Computed values

compound & symmetry & lab value & theory & remark & result \\
\hline
MgZn4Se5 & P3m1 & - & DFT-HSE06 & - & κ$_{lat}$ (a axis, 300 K, HSE06 BTE) 13.47 W m⁻¹ K⁻¹; lattice thermal conductivity along the b axis at 300 K from the Boltzmann transport equation with HSE06 13.47 W m⁻¹ K⁻¹; κ$_{L}$ along c at 300 K (HSE06, phonon BTE) 8.60 W m⁻¹ K⁻¹; thermal-conductivity-weighted median phonon mean free path at 300 K from HSE06 BTE calculations 78.9 nm; Tr(κ$_{L}$)/3 of the isotope-pure crystal at 300 K from the phonon Boltzmann equation with HSE06 12.55 W m⁻¹ K⁻¹; Γ$_{4ph}$/Γ$_{total}$ of heat-carrying modes (300 K, BTE, HSE06) 14.5 % \\
O4 Te1 Zn1 & P2/c & - & DFT-HSE06 & - & κ$_{lat}$ (a axis, 300 K, HSE06 BTE) 4.74 W m⁻¹ K⁻¹; lattice thermal conductivity along the b axis at 300 K from the Boltzmann transport equation with HSE06 3.77 W m⁻¹ K⁻¹; κ$_{L}$ along c at 300 K (HSE06, phonon BTE) 5.06 W m⁻¹ K⁻¹; thermal-conductivity-weighted median phonon mean free path at 300 K from HSE06 BTE calculations 15.8 nm; Tr(κ$_{L}$)/3 of the isotope-pure crystal at 300 K from the phonon Boltzmann equation with HSE06 4.62 W m⁻¹ K⁻¹; Γ$_{4ph}$/Γ$_{total}$ of heat-carrying modes (300 K, BTE, HSE06) 15.9 % \\
zinc aluminum telluride & I-4 & - & DFT-HSE06 & - & κ$_{lat}$ (a axis, 300 K, HSE06 BTE) 5.57 W m⁻¹ K⁻¹; lattice thermal conductivity along the b axis at 300 K from the Boltzmann transport equation with HSE06 5.57 W m⁻¹ K⁻¹; κ$_{L}$ along c at 300 K (HSE06, phonon BTE) 6.34 W m⁻¹ K⁻¹; thermal-conductivity-weighted median phonon mean free path at 300 K from HSE06 BTE calculations 102.0 nm; Tr(κ$_{L}$)/3 of the isotope-pure crystal at 300 K from the phonon Boltzmann equation with HSE06 5.98 W m⁻¹ K⁻¹; Γ$_{4ph}$/Γ$_{total}$ of heat-carrying modes (300 K, BTE, HSE06) 8.6 % \\
Cd1 Na2 S4 Sn1 & I-4 & - & DFT-HSE06 & - & κ$_{lat}$ (a axis, 300 K, HSE06 BTE) 2.36 W m⁻¹ K⁻¹; lattice thermal conductivity along the b axis at 300 K from the Boltzmann transport equation with HSE06 2.36 W m⁻¹ K⁻¹; κ$_{L}$ along c at 300 K (HSE06, phonon BTE) 2.53 W m⁻¹ K⁻¹; thermal-conductivity-weighted median phonon mean free path at 300 K from HSE06 BTE calculations 35.7 nm; Tr(κ$_{L}$)/3 of the isotope-pure crystal at 300 K from the phonon Boltzmann equation with HSE06 2.43 W m⁻¹ K⁻¹; Γ$_{4ph}$/Γ$_{total}$ of heat-carrying modes (300 K, BTE, HSE06) 15.5 % \\
Co1 Cu2 O5 Si1 & C2/m & - & DFT-HSE06 & without scattering by spins & κ$_{lat}$ (a axis, 300 K, HSE06 BTE) 3.07 W m⁻¹ K⁻¹; lattice thermal conductivity along the b axis at 300 K from the Boltzmann transport equation with HSE06 2.84 W m⁻¹ K⁻¹; κ$_{L}$ along c at 300 K (HSE06, phonon BTE) 4.27 W m⁻¹ K⁻¹; Tr(κ$_{L}$)/3 of the isotope-pure crystal at 300 K from the phonon Boltzmann equation with HSE06 3.03 W m⁻¹ K⁻¹; lattice contribution to the thermal conductivity at 300 K, maximum over all directions (Boltzmann transport, HSE06) 4.47 W m⁻¹ K⁻¹ \\
Ba1 In2 P2 & P2$_{1}$/m & - & DFT-HSE06 & - & κ$_{lat}$ (a axis, 300 K, HSE06 BTE) 2.24 W m⁻¹ K⁻¹; lattice thermal conductivity along the b axis at 300 K from the Boltzmann transport equation with HSE06 4.21 W m⁻¹ K⁻¹; κ$_{L}$ along c at 300 K (HSE06, phonon BTE) 1.50 W m⁻¹ K⁻¹; thermal-conductivity-weighted median phonon mean free path at 300 K from HSE06 BTE calculations 29.2 nm; Tr(κ$_{L}$)/3 of the isotope-pure crystal at 300 K from the phonon Boltzmann equation with HSE06 2.64 W m⁻¹ K⁻¹; Γ$_{4ph}$/Γ$_{total}$ of heat-carrying modes (300 K, BTE, HSE06) 9.2 % \\
La2 O4 & C2/m & - & DFT-HSE06 & - & κ$_{lat}$ (a axis, 300 K, HSE06 BTE) 8.74 W m⁻¹ K⁻¹; lattice thermal conductivity along the b axis at 300 K from the Boltzmann transport equation with HSE06 8.56 W m⁻¹ K⁻¹; κ$_{L}$ along c at 300 K (HSE06, phonon BTE) 6.12 W m⁻¹ K⁻¹; thermal-conductivity-weighted median phonon mean free path at 300 K from HSE06 BTE calculations 28.4 nm; Tr(κ$_{L}$)/3 of the isotope-pure crystal at 300 K from the phonon Boltzmann equation with HSE06 7.90 W m⁻¹ K⁻¹; Γ$_{4ph}$/Γ$_{total}$ of heat-carrying modes (300 K, BTE, HSE06) 4.9 % \\
LaCoN3 & C2/m & - & DFT-HSE06 & - & κ$_{lat}$ (a axis, 300 K, HSE06 BTE) 3.36 W m⁻¹ K⁻¹; lattice thermal conductivity along the b axis at 300 K from the Boltzmann transport equation with HSE06 1.88 W m⁻¹ K⁻¹; κ$_{L}$ along c at 300 K (HSE06, phonon BTE) 1.95 W m⁻¹ K⁻¹; thermal-conductivity-weighted median phonon mean free path at 300 K from HSE06 BTE calculations 19.6 nm; Tr(κ$_{L}$)/3 of the isotope-pure crystal at 300 K from the phonon Boltzmann equation with HSE06 2.41 W m⁻¹ K⁻¹; Γ$_{4ph}$/Γ$_{total}$ of heat-carrying modes (300 K, BTE, HSE06) 25.0 % \\
Ga1 In2 P3 & I-4m2 & - & DFT-HSE06 & - & κ$_{lat}$ (a axis, 300 K, HSE06 BTE) 52.11 W m⁻¹ K⁻¹; lattice thermal conductivity along the b axis at 300 K from the Boltzmann transport equation with HSE06 52.11 W m⁻¹ K⁻¹; κ$_{L}$ along c at 300 K (HSE06, phonon BTE) 37.18 W m⁻¹ K⁻¹; thermal-conductivity-weighted median phonon mean free path at 300 K from HSE06 BTE calculations 545.6 nm; Tr(κ$_{L}$)/3 of the isotope-pure crystal at 300 K from the phonon Boltzmann equation with HSE06 48.16 W m⁻¹ K⁻¹; Γ$_{4ph}$/Γ$_{total}$ of heat-carrying modes (300 K, BTE, HSE06) 21.9 % \\
huntite-type terbium gallium borate & - & - & DFT-HSE06 & - & κ$_{lat}$ (a axis, 300 K, HSE06 BTE) 4.13 W m⁻¹ K⁻¹; lattice thermal conductivity along the b axis at 300 K from the Boltzmann transport equation with HSE06 4.13 W m⁻¹ K⁻¹; κ$_{L}$ along c at 300 K (HSE06, phonon BTE) 5.84 W m⁻¹ K⁻¹; thermal-conductivity-weighted median phonon mean free path at 300 K from HSE06 BTE calculations 10.5 nm; Tr(κ$_{L}$)/3 of the isotope-pure crystal at 300 K from the phonon Boltzmann equation with HSE06 4.75 W m⁻¹ K⁻¹; Γ$_{4ph}$/Γ$_{total}$ of heat-carrying modes (300 K, BTE, HSE06) 13.8 % \\
SrGeO3 & Pm-3m & - & DFT-HSE06 & - & κ$_{lat}$ (a axis, 300 K, HSE06 BTE) 8.69 W m⁻¹ K⁻¹; lattice thermal conductivity along the b axis at 300 K from the Boltzmann transport equation with HSE06 8.69 W m⁻¹ K⁻¹; κ$_{L}$ along c at 300 K (HSE06, phonon BTE) 8.69 W m⁻¹ K⁻¹; thermal-conductivity-weighted median phonon mean free path at 300 K from HSE06 BTE calculations 5.1 nm; Tr(κ$_{L}$)/3 of the isotope-pure crystal at 300 K from the phonon Boltzmann equation with HSE06 8.76 W m⁻¹ K⁻¹; Γ$_{4ph}$/Γ$_{total}$ of heat-carrying modes (300 K, BTE, HSE06) 11.9 % \\
LiAlS2 & I-42d & - & DFT-HSE06 & - & κ$_{lat}$ (a axis, 300 K, HSE06 BTE) 18.44 W m⁻¹ K⁻¹; lattice thermal conductivity along the b axis at 300 K from the Boltzmann transport equation with HSE06 18.44 W m⁻¹ K⁻¹; κ$_{L}$ along c at 300 K (HSE06, phonon BTE) 25.21 W m⁻¹ K⁻¹; thermal-conductivity-weighted median phonon mean free path at 300 K from HSE06 BTE calculations 125.1 nm; Tr(κ$_{L}$)/3 of the isotope-pure crystal at 300 K from the phonon Boltzmann equation with HSE06 21.02 W m⁻¹ K⁻¹; Γ$_{4ph}$/Γ$_{total}$ of heat-carrying modes (300 K, BTE, HSE06) 11.7 % \\
perovskite calcium manganite & Pnma & thermal conductivity 4.15 W/(m K) (295 K), thermal conductivity 3.5 W/(m K) (orthorhombic perovskite, undoped, approximate) & DFT-HSE06 & without scattering by spins & κ$_{lat}$ (a axis, 300 K, HSE06 BTE) 8.88 W m⁻¹ K⁻¹; lattice thermal conductivity along the b axis at 300 K from the Boltzmann transport equation with HSE06 8.54 W m⁻¹ K⁻¹; κ$_{L}$ along c at 300 K (HSE06, phonon BTE) 8.32 W m⁻¹ K⁻¹; Tr(κ$_{L}$)/3 of the isotope-pure crystal at 300 K from the phonon Boltzmann equation with HSE06 8.64 W m⁻¹ K⁻¹; lattice contribution to the thermal conductivity at 300 K, maximum over all directions (Boltzmann transport, HSE06) 8.88 W m⁻¹ K⁻¹ \\
zircon-type yttrium arsenate & - & - & DFT-HSE06 & - & κ$_{lat}$ (a axis, 300 K, HSE06 BTE) 10.22 W m⁻¹ K⁻¹; lattice thermal conductivity along the b axis at 300 K from the Boltzmann transport equation with HSE06 10.22 W m⁻¹ K⁻¹; κ$_{L}$ along c at 300 K (HSE06, phonon BTE) 16.75 W m⁻¹ K⁻¹; thermal-conductivity-weighted median phonon mean free path at 300 K from HSE06 BTE calculations 31.5 nm; Tr(κ$_{L}$)/3 of the isotope-pure crystal at 300 K from the phonon Boltzmann equation with HSE06 12.41 W m⁻¹ K⁻¹; Γ$_{4ph}$/Γ$_{total}$ of heat-carrying modes (300 K, BTE, HSE06) 6.0 % \\
wurtzite-derived Zn$_{3}$MoN$_{4}$ & - & - & DFT-HSE06 & - & κ$_{lat}$ (a axis, 300 K, HSE06 BTE) 29.17 W m⁻¹ K⁻¹; lattice thermal conductivity along the b axis at 300 K from the Boltzmann transport equation with HSE06 27.84 W m⁻¹ K⁻¹; κ$_{L}$ along c at 300 K (HSE06, phonon BTE) 34.08 W m⁻¹ K⁻¹; thermal-conductivity-weighted median phonon mean free path at 300 K from HSE06 BTE calculations 240.1 nm; Tr(κ$_{L}$)/3 of the isotope-pure crystal at 300 K from the phonon Boltzmann equation with HSE06 32.11 W m⁻¹ K⁻¹; Γ$_{4ph}$/Γ$_{total}$ of heat-carrying modes (300 K, BTE, HSE06) 5.9 % \\
Cu1 Mg5 O6 & C2/m & - & DFT-HSE06 & without scattering by spins & κ$_{lat}$ (a axis, 300 K, HSE06 BTE) 13.03 W m⁻¹ K⁻¹; lattice thermal conductivity along the b axis at 300 K from the Boltzmann transport equation with HSE06 14.54 W m⁻¹ K⁻¹; κ$_{L}$ along c at 300 K (HSE06, phonon BTE) 12.84 W m⁻¹ K⁻¹; Tr(κ$_{L}$)/3 of the isotope-pure crystal at 300 K from the phonon Boltzmann equation with HSE06 14.09 W m⁻¹ K⁻¹; lattice contribution to the thermal conductivity at 300 K, maximum over all directions (Boltzmann transport, HSE06) 14.69 W m⁻¹ K⁻¹ \\
Hg1 K2 O2 & I4/mmm & - & DFT-HSE06 & - & κ$_{lat}$ (a axis, 300 K, HSE06 BTE) 2.06 W m⁻¹ K⁻¹; lattice thermal conductivity along the b axis at 300 K from the Boltzmann transport equation with HSE06 2.06 W m⁻¹ K⁻¹; κ$_{L}$ along c at 300 K (HSE06, phonon BTE) 3.17 W m⁻¹ K⁻¹; thermal-conductivity-weighted median phonon mean free path at 300 K from HSE06 BTE calculations 26.3 nm; Tr(κ$_{L}$)/3 of the isotope-pure crystal at 300 K from the phonon Boltzmann equation with HSE06 2.44 W m⁻¹ K⁻¹; Γ$_{4ph}$/Γ$_{total}$ of heat-carrying modes (300 K, BTE, HSE06) 17.5 % \\
Cu2 Ge1 Hg1 Se2 Te2 & C2 & - & DFT-HSE06 & k-mesh untested & κ$_{lat}$ (a axis, 300 K, HSE06 BTE) 1.76 W m⁻¹ K⁻¹; lattice thermal conductivity along the b axis at 300 K from the Boltzmann transport equation with HSE06 1.99 W m⁻¹ K⁻¹; κ$_{L}$ along c at 300 K (HSE06, phonon BTE) 1.91 W m⁻¹ K⁻¹; Tr(κ$_{L}$)/3 of the isotope-pure crystal at 300 K from the phonon Boltzmann equation with HSE06 1.85 W m⁻¹ K⁻¹; lattice contribution to the thermal conductivity at 300 K, maximum over all directions (Boltzmann transport, HSE06) 1.99 W m⁻¹ K⁻¹ \\
beta′-molybdenum trioxide & - & - & DFT-HSE06 & - & κ$_{lat}$ (a axis, 300 K, HSE06 BTE) 7.51 W m⁻¹ K⁻¹; lattice thermal conductivity along the b axis at 300 K from the Boltzmann transport equation with HSE06 3.07 W m⁻¹ K⁻¹; κ$_{L}$ along c at 300 K (HSE06, phonon BTE) 3.71 W m⁻¹ K⁻¹; thermal-conductivity-weighted median phonon mean free path at 300 K from HSE06 BTE calculations 4.2 nm; Tr(κ$_{L}$)/3 of the isotope-pure crystal at 300 K from the phonon Boltzmann equation with HSE06 4.82 W m⁻¹ K⁻¹; Γ$_{4ph}$/Γ$_{total}$ of heat-carrying modes (300 K, BTE, HSE06) 14.5 % \\
magnesite (magnesium carbonate) & R-3c & thermal conductivity 5.83 W/(m K) (magnesite, polycrystal, 298 K, average over crystal orientations) & DFT-HSE06 & - & κ$_{lat}$ (a axis, 300 K, HSE06 BTE) 15.32 W m⁻¹ K⁻¹; lattice thermal conductivity along the b axis at 300 K from the Boltzmann transport equation with HSE06 15.32 W m⁻¹ K⁻¹; κ$_{L}$ along c at 300 K (HSE06, phonon BTE) 14.97 W m⁻¹ K⁻¹; thermal-conductivity-weighted median phonon mean free path at 300 K from HSE06 BTE calculations 18.5 nm; Tr(κ$_{L}$)/3 of the isotope-pure crystal at 300 K from the phonon Boltzmann equation with HSE06 15.58 W m⁻¹ K⁻¹; Γ$_{4ph}$/Γ$_{total}$ of heat-carrying modes (300 K, BTE, HSE06) 13.9 % \\
ordered Cd$_{0.2}$Zn$_{0.8}$O & P3m1 & - & DFT-HSE06 & - & κ$_{lat}$ (a axis, 300 K, HSE06 BTE) 19.19 W m⁻¹ K⁻¹; lattice thermal conductivity along the b axis at 300 K from the Boltzmann transport equation with HSE06 19.19 W m⁻¹ K⁻¹; κ$_{L}$ along c at 300 K (HSE06, phonon BTE) 7.85 W m⁻¹ K⁻¹; thermal-conductivity-weighted median phonon mean free path at 300 K from HSE06 BTE calculations 47.9 nm; Tr(κ$_{L}$)/3 of the isotope-pure crystal at 300 K from the phonon Boltzmann equation with HSE06 16.48 W m⁻¹ K⁻¹; Γ$_{4ph}$/Γ$_{total}$ of heat-carrying modes (300 K, BTE, HSE06) 12.2 % \\
Cu1 Gd2 K1 S4 & Cmcm & - & DFT-HSE06 & without scattering by spins & κ$_{lat}$ (a axis, 300 K, HSE06 BTE) 3.66 W m⁻¹ K⁻¹; lattice thermal conductivity along the b axis at 300 K from the Boltzmann transport equation with HSE06 1.79 W m⁻¹ K⁻¹; κ$_{L}$ along c at 300 K (HSE06, phonon BTE) 2.09 W m⁻¹ K⁻¹; Tr(κ$_{L}$)/3 of the isotope-pure crystal at 300 K from the phonon Boltzmann equation with HSE06 2.53 W m⁻¹ K⁻¹; lattice contribution to the thermal conductivity at 300 K, maximum over all directions (Boltzmann transport, HSE06) 3.66 W m⁻¹ K⁻¹ \\
Li1 Nd1 O6 Ti2 & Pmc2$_{1}$ & - & DFT-HSE06 & - & κ$_{lat}$ (a axis, 300 K, HSE06 BTE) 4.14 W m⁻¹ K⁻¹; lattice thermal conductivity along the b axis at 300 K from the Boltzmann transport equation with HSE06 3.84 W m⁻¹ K⁻¹; κ$_{L}$ along c at 300 K (HSE06, phonon BTE) 3.80 W m⁻¹ K⁻¹; thermal-conductivity-weighted median phonon mean free path at 300 K from HSE06 BTE calculations 31.7 nm; Tr(κ$_{L}$)/3 of the isotope-pure crystal at 300 K from the phonon Boltzmann equation with HSE06 3.95 W m⁻¹ K⁻¹; Γ$_{4ph}$/Γ$_{total}$ of heat-carrying modes (300 K, BTE, HSE06) 4.8 % \\
Mg4 O9 V2 & P-3c1 & - & DFT-HSE06 & - & κ$_{lat}$ (a axis, 300 K, HSE06 BTE) 4.56 W m⁻¹ K⁻¹; lattice thermal conductivity along the b axis at 300 K from the Boltzmann transport equation with HSE06 4.56 W m⁻¹ K⁻¹; κ$_{L}$ along c at 300 K (HSE06, phonon BTE) 5.42 W m⁻¹ K⁻¹; thermal-conductivity-weighted median phonon mean free path at 300 K from HSE06 BTE calculations 22.4 nm; Tr(κ$_{L}$)/3 of the isotope-pure crystal at 300 K from the phonon Boltzmann equation with HSE06 4.87 W m⁻¹ K⁻¹; Γ$_{4ph}$/Γ$_{total}$ of heat-carrying modes (300 K, BTE, HSE06) 13.1 % \\
Cu1 N1 O1 Sn1 & Pmc2$_{1}$ & - & DFT-HSE06 & - & κ$_{lat}$ (a axis, 300 K, HSE06 BTE) 10.47 W m⁻¹ K⁻¹; lattice thermal conductivity along the b axis at 300 K from the Boltzmann transport equation with HSE06 7.43 W m⁻¹ K⁻¹; κ$_{L}$ along c at 300 K (HSE06, phonon BTE) 10.45 W m⁻¹ K⁻¹; thermal-conductivity-weighted median phonon mean free path at 300 K from HSE06 BTE calculations 29.7 nm; Tr(κ$_{L}$)/3 of the isotope-pure crystal at 300 K from the phonon Boltzmann equation with HSE06 9.65 W m⁻¹ K⁻¹; Γ$_{4ph}$/Γ$_{total}$ of heat-carrying modes (300 K, BTE, HSE06) 22.8 % \\
stannite Cu2HgGeS4 & I-42m & - & DFT-HSE06 & - & κ$_{lat}$ (a axis, 300 K, HSE06 BTE) 2.57 W m⁻¹ K⁻¹; lattice thermal conductivity along the b axis at 300 K from the Boltzmann transport equation with HSE06 2.57 W m⁻¹ K⁻¹; κ$_{L}$ along c at 300 K (HSE06, phonon BTE) 1.51 W m⁻¹ K⁻¹; thermal-conductivity-weighted median phonon mean free path at 300 K from HSE06 BTE calculations 92.5 nm; Tr(κ$_{L}$)/3 of the isotope-pure crystal at 300 K from the phonon Boltzmann equation with HSE06 2.24 W m⁻¹ K⁻¹; Γ$_{4ph}$/Γ$_{total}$ of heat-carrying modes (300 K, BTE, HSE06) 25.7 % \\
Cu2 Mg1 O4 & I4$_{1}$/amd & - & DFT-HSE06 & - & κ$_{lat}$ (a axis, 300 K, HSE06 BTE) 47.51 W m⁻¹ K⁻¹; lattice thermal conductivity along the b axis at 300 K from the Boltzmann transport equation with HSE06 47.51 W m⁻¹ K⁻¹; κ$_{L}$ along c at 300 K (HSE06, phonon BTE) 6.53 W m⁻¹ K⁻¹; thermal-conductivity-weighted median phonon mean free path at 300 K from HSE06 BTE calculations 59.3 nm; Tr(κ$_{L}$)/3 of the isotope-pure crystal at 300 K from the phonon Boltzmann equation with HSE06 34.65 W m⁻¹ K⁻¹; Γ$_{4ph}$/Γ$_{total}$ of heat-carrying modes (300 K, BTE, HSE06) 6.1 % \\
spinel zinc indate & - & - & DFT-HSE06 & - & κ$_{lat}$ (a axis, 300 K, HSE06 BTE) 17.13 W m⁻¹ K⁻¹; lattice thermal conductivity along the b axis at 300 K from the Boltzmann transport equation with HSE06 17.13 W m⁻¹ K⁻¹; κ$_{L}$ along c at 300 K (HSE06, phonon BTE) 17.13 W m⁻¹ K⁻¹; thermal-conductivity-weighted median phonon mean free path at 300 K from HSE06 BTE calculations 112.6 nm; Tr(κ$_{L}$)/3 of the isotope-pure crystal at 300 K from the phonon Boltzmann equation with HSE06 17.30 W m⁻¹ K⁻¹; Γ$_{4ph}$/Γ$_{total}$ of heat-carrying modes (300 K, BTE, HSE06) 4.8 % \\
Cu1 In1 S1 Se1 & I2$_{1}$2$_{1}$2$_{1}$ & - & DFT-HSE06 & - & κ$_{lat}$ (a axis, 300 K, HSE06 BTE) 5.77 W m⁻¹ K⁻¹; lattice thermal conductivity along the b axis at 300 K from the Boltzmann transport equation with HSE06 5.46 W m⁻¹ K⁻¹; κ$_{L}$ along c at 300 K (HSE06, phonon BTE) 5.54 W m⁻¹ K⁻¹; thermal-conductivity-weighted median phonon mean free path at 300 K from HSE06 BTE calculations 191.5 nm; Tr(κ$_{L}$)/3 of the isotope-pure crystal at 300 K from the phonon Boltzmann equation with HSE06 5.61 W m⁻¹ K⁻¹; Γ$_{4ph}$/Γ$_{total}$ of heat-carrying modes (300 K, BTE, HSE06) 18.0 % \\
S4 Si1 Zn2 & I-42m & - & DFT-HSE06 & - & κ$_{lat}$ (a axis, 300 K, HSE06 BTE) 11.60 W m⁻¹ K⁻¹; lattice thermal conductivity along the b axis at 300 K from the Boltzmann transport equation with HSE06 11.60 W m⁻¹ K⁻¹; κ$_{L}$ along c at 300 K (HSE06, phonon BTE) 16.43 W m⁻¹ K⁻¹; thermal-conductivity-weighted median phonon mean free path at 300 K from HSE06 BTE calculations 169.9 nm; Tr(κ$_{L}$)/3 of the isotope-pure crystal at 300 K from the phonon Boltzmann equation with HSE06 13.80 W m⁻¹ K⁻¹; Γ$_{4ph}$/Γ$_{total}$ of heat-carrying modes (300 K, BTE, HSE06) 10.9 % \\
BiNiIO6 & P-31c & - & DFT-HSE06 & without scattering by spins & κ$_{lat}$ (a axis, 300 K, HSE06 BTE) 4.31 W m⁻¹ K⁻¹; lattice thermal conductivity along the b axis at 300 K from the Boltzmann transport equation with HSE06 4.31 W m⁻¹ K⁻¹; κ$_{L}$ along c at 300 K (HSE06, phonon BTE) 3.72 W m⁻¹ K⁻¹; Tr(κ$_{L}$)/3 of the isotope-pure crystal at 300 K from the phonon Boltzmann equation with HSE06 4.13 W m⁻¹ K⁻¹; lattice contribution to the thermal conductivity at 300 K, maximum over all directions (Boltzmann transport, HSE06) 4.31 W m⁻¹ K⁻¹ \\
Ag3 Hg2 In3 Te8 & P-4 & - & DFT-HSE06 & - & κ$_{lat}$ (a axis, 300 K, HSE06 BTE) 1.30 W m⁻¹ K⁻¹; lattice thermal conductivity along the b axis at 300 K from the Boltzmann transport equation with HSE06 1.30 W m⁻¹ K⁻¹; κ$_{L}$ along c at 300 K (HSE06, phonon BTE) 1.15 W m⁻¹ K⁻¹; thermal-conductivity-weighted median phonon mean free path at 300 K from HSE06 BTE calculations 109.5 nm; Tr(κ$_{L}$)/3 of the isotope-pure crystal at 300 K from the phonon Boltzmann equation with HSE06 1.25 W m⁻¹ K⁻¹; Γ$_{4ph}$/Γ$_{total}$ of heat-carrying modes (300 K, BTE, HSE06) 27.0 % \\